Calculated properties

GeO8Si3 (space group Pmmm, no. 47) by PBE0 (remark: doubtful: it includes the strain energy of another functional's geometry) => energy relative to the Immm order 7.803 meV/atom
CoGd4In (space group F-43m, no. 216) by PBE+U => volume 26.8 Å³ per atom
Cd6HgTe7 (space group R3m, no. 160) by r2SCAN+D3(BJ) => mean electron mass 0.06 electron masses
AuCTi3 (space group Pm-3m, no. 221) by GGA-PBEsol => volume 14.2 Å³ per atom
Mo2SSe3 (space group P-6m2, no. 187) by GFN1-xTB (tight binding) (remark: doubtful: it relaxed to a cell whose proportions differ from the given one's by over 8%) => calculated band gap 0.37 eV
CsCl-type MnPd by r²SCAN (remark: not the ground state) => volume 15.1 Å³ per atom [observed: volume = 15.63 Å³/atom (diffraction)]
CuSbS2 (space group Amm2) by PET-OMAD-S (machine-learned potential) => volume 18.4 Å³ per atom [observed: CuSbS2 (Pnma): volume = 20.69 Å³/atom (diffraction)]
CoTe2 (space group P63/mmc) by MACE-MPA-0 (machine-learned potential) (remark: doubtful: it includes the strain energy of another functional's geometry) => energy relative to the Pnnm structure 145.8 meV/atom
AlB2GaN4 (space group Cm, no. 8) by DFT-LDA (remark: doubtful: it includes the strain energy of another functional's geometry) => energy of formation -1.01 eV per atom
InLi2Sb (space group P4/mmm, no. 123), +1.6% equibiaxial strain in (001) by SCAN => density of states within about 0.2 eV of the Fermi level 0.277 states/eV per atom
AuI6InK2 (space group P4/mmm, no. 123) by GGA-PBE => volume 42.1 Å³ per atom
rutile-type iridium oxide by rev-vdW-DF2 => density of states within about 0.2 eV of the Fermi level 0.484 states/eV per atom, shear modulus (Hill average) 105.7 GPa, Young's modulus (Hill average) 282.0 GPa, elastic constant C11 323.0 GPa, elastic constant C12 265.9 GPa, elastic constant C13 198.0 GPa
GeNi3PtSi3 (space group Pm, no. 6) by SCAN (remark: doubtful: it includes the strain energy of another functional's geometry) => energy of formation -0.54 eV per atom
C3HfTi2 (space group C2/m, no. 12) by SevenNet-l3i5 (machine-learned potential) => lowest optical phonon at the zone centre (negative if imaginary) 134.9 cm⁻¹
HfRe3VZr (space group P6_3mc, no. 186), +3% equibiaxial strain in (0001) by PET-OMat-S (machine-learned potential) => energy relative to the unstrained cell 36.09 meV/atom, mean in-plane stress, positive in tension 10.92 GPa
L10 iron palladium, without spin polarization by vdW-DF-C09 (remark: doubtful: it includes the strain energy of another functional's geometry) => energy relative to the ferromagnetic start 752.5 meV per Fe atom